Computed values

| crystal | symmetry | system | functional | remark | result | observed |
|---|---|---|---|---|---|---|
| LiGaSSe | I212121 | -3% biaxial strain in the (010) plane | SevenNet-0 (machine-learned potential) | - | minimum optical phonon frequency ω_min at the Γ point (imaginary modes negative) 81.38 cm⁻¹ | - |
| Cd₄SnSe₂Te₃ | #160 | same cell size and shape as Pb₄SnSe₂Te₃ | LDA | - | calculated band gap 0.00 eV | - |
| LiZn₂GaPb | #119 | - | HISS | - | calculated band gap 0.00 eV | - |
| Ba₂OsBiO₆ | #148 | -1.5% [11̄00] uniaxial strain | r²SCAN | not the ground state | largest local magnetic moment (spin contribution) 1.627 μB | - |
| TiSiCSn | R3m | - | TM | - | DOS within ~0.2 eV of E_F 0.745 states/eV per atom; average v_F 2.257 10⁵ m/s; electron spin polarization in an energy window around E_F 8.23 %; largest local magnetic moment (spin contribution) 0.225 μB | - |
| In₃VSe₄ | #217 | - | r²SCAN | - | average volume per atom 28.3 A^3/atom | - |
| LiSrP | #187 | biaxial ε_∥ = +2.4%, (112̄0) plane | LDA | - | strain energy 7.960 meV per atom; direction-averaged in-plane stress σ_ip (positive for tension) 2.491 GPa | - |
| BaNb₂O₆ | #12 | - | r²SCAN | - | calculated band gap 3.94 eV | BaNb2O6 (C2221): band gap 3.77 eV (powder, diffuse reflectance) |
| YPt₃P | #107 | - | PBEsol | - | ρ(300 K) 21.7 μΩ-cm | - |
| Ba₂HfS₂Se₂ | #139 | - | PBEsol | - | G_H 30.49 GPa; VRH Young's modulus 78.09 GPa; single-crystal elastic constant C11 132.2 GPa; single-crystal elastic constant C12 30.46 GPa; single-crystal elastic constant C13 26.39 GPa | - |
| Nb₂CuCS₂ | #156 | pressurized to 7.5 GPa | r²SCAN | without LO-TO splitting | highest-frequency Γ mode without LO–TO splitting 650 cm⁻¹ | - |
| ScAg₂Sb | #123 | - | PBEsol | without LO-TO splitting | highest-frequency Γ mode without LO–TO splitting 245 cm⁻¹ | - |
| CaMgPO₄F | #15 | applied [100]–[010] shear of +1.12% | revM11 | - | calculated band gap 13.54 eV | - |
| GeO2 | P-3m1 | - | r²SCAN+D3(BJ) | - | mass density 5.336 g/cm^3; ⟨d_NN⟩ 1.908 Å; cell length a 2.860 Å; c 4.596 Å; average distance from the Ge site to its 6 nearest neighbors 1.908 Å | GeO2 (α): density 6.239 g/cm³ |
| CsIF₆ | #148 | biaxial ε_∥ = -1%, (101̄0) plane | PBEsol | - | static dielectric constant κ 7.6 | - |
| CrTaF₆ | #225 | - | r²SCAN+rVV10 | - | ΔH_f -2.96 eV per atom | - |